r2SCAN+rVV10 gives Na2CrMoN4 (space group I-4) an enthalpy of formation of -0.55 eV/atom.

r2SCAN+rVV10 gives KPbPS4 (space group Pnma) an enthalpy of formation of -0.82 eV/atom.

r²SCAN predicts that Zr2Ir5AlB2 (space group P4/mbm) has an enthalpy of formation of -0.90 eV/atom.

r2SCAN+rVV10 predicts that Cs2CuVS4 (space group Imm2) has an enthalpy of formation of -1.25 eV/atom.

r²SCAN gives U5ON4 (space group P-1) an enthalpy of formation of -1.75 eV/atom.

r2SCAN+U gives CuNiO2 (space group C2/m) an enthalpy of formation of -1.01 eV/atom.

r²SCAN predicts that TmAgF4 (space group Pmn21) has an enthalpy of formation of -3.41 eV/atom.

GGA-PBE gives Be2(SO4)F2 (space group I-42d) an enthalpy of formation of -2.29 eV/atom.

In experiments on MoO2Cl2(H2O) (phase not stated), the formation enthalpy is -245.4 kcal/mol (298 K). r2SCAN+rVV10 predicts that MoO2Cl2·H2O (space group Pmn21) has an enthalpy of formation of -1.45 eV/atom.

r²SCAN predicts that Cs2Cd3Te4 (space group Ibam) has an enthalpy of formation of -0.89 eV/atom.

As measured, BiCuS2 (Pnma) has a formation enthalpy of -138.2 kJ/mol (298 K, EMF). r2SCAN+D3 gives emplectite BiCuS2 an enthalpy of formation of -0.36 eV/atom.

r2SCAN+rVV10 predicts that ordered Ta1.5Nb0.5B2S (space group P3m1) has an enthalpy of formation of -0.88 eV/atom.

r2SCAN+rVV10 gives Be13Sb (space group Fm-3c) an enthalpy of formation of 0.19 eV/atom.

r2SCAN+U gives MnTi2O4 (space group Cmcm) an enthalpy of formation of -2.83 eV/atom.

r²SCAN predicts that SrPdF4 (space group P42/mmc) has an enthalpy of formation of -2.75 eV/atom.

In the lab, BeAl2O4 (Pnma) shows a formation enthalpy of -2280 kJ/mol (298 K). r²SCAN predicts that olivine-type BeAl2O4 has an enthalpy of formation of -3.23 eV/atom.

Experimentally, Cu2ZnSnS4 (I-4) has a formation enthalpy of -468 kJ/mol (at 298 K, by reaction calorimetry from simple sulphides). r²SCAN predicts that Cu2ZnSnS4 (space group I-4) has an enthalpy of formation of -0.57 eV/atom.

r²SCAN predicts that ordered Hf0.4Zr0.6N (space group R3m) has an enthalpy of formation of -1.94 eV/atom.

GGA-PBE gives Ti2BS (space group P-3m1) an enthalpy of formation of -0.88 eV/atom.

r²SCAN predicts that U2BN2 (space group Cmcm) has an enthalpy of formation of -1.31 eV/atom.

r²SCAN predicts that Ba4Hg5In3 (space group Pm) has an enthalpy of formation of -0.59 eV/atom.

GGA-PBE gives FeGeAs2 (space group I-42d) an enthalpy of formation of 0.10 eV/atom.

GGA-PBE predicts that RbCd4As3 (space group R-3m) has an enthalpy of formation of -0.25 eV/atom.

r2SCAN+U gives CaCrF4 (space group I4/mcm) an enthalpy of formation of -3.50 eV/atom.

r2SCAN+U gives AgCoF5 (space group C2/c) an enthalpy of formation of -1.74 eV/atom.

r²SCAN gives NaGdSiSe4 (space group Pnma) an enthalpy of formation of -1.30 eV/atom.

r²SCAN predicts that K2Au3Pb (space group P63/mmc) has an enthalpy of formation of -0.26 eV/atom.

In the lab, Na3VO4 (phase not stated) shows a formation enthalpy of -1768 kJ/mol (298 K). r²SCAN gives Na3VO4 (space group Pmn21) an enthalpy of formation of -2.34 eV/atom.

GGA-PBE gives MgBeSi2C3 (space group P63/mmc) an enthalpy of formation of -0.04 eV/atom.

r²SCAN predicts that CaAg2GeS4 (space group Pmn21) has an enthalpy of formation of -0.81 eV/atom.

r2SCAN+rVV10 gives CsAl2F7 (space group Cmcm) an enthalpy of formation of -3.77 eV/atom.

r2SCAN+U predicts that Li2Cr5O7 (space group P-1) has an enthalpy of formation of -2.09 eV/atom.